First-principles data

bcc Y (Im-3m), at 2 GPa
functional: MS2
cell volume per atom: 32 Å^3/atom
observed: Y (P63/mmc) at ambient pressure: volume 33.79 Å³/atom (diffraction)

MgW5Se8 (#216)
functional: MVS
remark: doubtful
directionally averaged hole effective mass (harmonic mean): 1.729 mₑ